Calculated properties

We ran GFN1-xTB (tight binding) on NbW3S2Se6 (P3m1) (+3.6% biaxial strain in the (0001) plane) and found that its volume is 19.1 Å³/atom. We ran MACE-MPA-0 (machine-learned potential) on In$_3$Pb$_2$ (C2/m, No. 12) (remark: doubtful) and found that its volume is 29.2 Å³/atom. When Ba$_2$PbTiO$_6$ (Pmm2, No. 25) (-3.6% [100] uniaxial strain) is calculated with GGA-PBEsol, the volume is 14.2 Å³/atom. When SiGe (P-6m2, No. 187) (pressure: 1.5 GPa) is calculated with GFN1-xTB (tight binding), the volume is 22.6 Å³/atom. We ran optB88-vdW on NbPtSe$_4$ (P2/m, No. 10) (pressure: 8 GPa) and found that its volume is 20.4 Å³/atom. When Ca$_2$H$_3$AsO$_6$ (P-62m, No. 189) is calculated with SevenNet-0 (machine-learned potential), the volume is 11.3 Å³/atom. Experiment gives unstrained Li2CrF6 (P21/c) a volume of 10.38 Å³/atom (diffraction). We ran PET-OMat-S (machine-learned potential) on Li2CrF6 (P42/mnm) (-0.5% uniaxial strain along [001]) and found that its volume is 10.8 Å³/atom. Measurements on MgCu2O3 (Pmmn) find a volume of 9.94 Å³/atom (diffraction). When MgCu2O3 (Imm2) is calculated with GGA-PBE, the volume is 11.9 Å³/atom. We ran PET-OMAD-S (machine-learned potential) on GaInSb2 (P3m1) and found that its volume is 31.5 Å³/atom. Experiment gives MgTiO3 (R-3) at ambient pressure a volume of 10.25 Å³/atom (diffraction). We ran GGA-PBEsol on geikielite (MgTiO$_3$) (R-3, No. 148) (pressure: 5 GPa) and found that its volume is 9.9 Å³/atom. We ran PET-OMAD-S+D3(BJ) (machine-learned potential) on KRbY2Cd2As4 (Cm) (+3% biaxial strain in the (001) plane) and found that its volume is 26.0 Å³/atom. We ran GGA-PBEsol on InAlN$_2$ (P-6m2, No. 187) and found that its volume is 12.6 Å³/atom.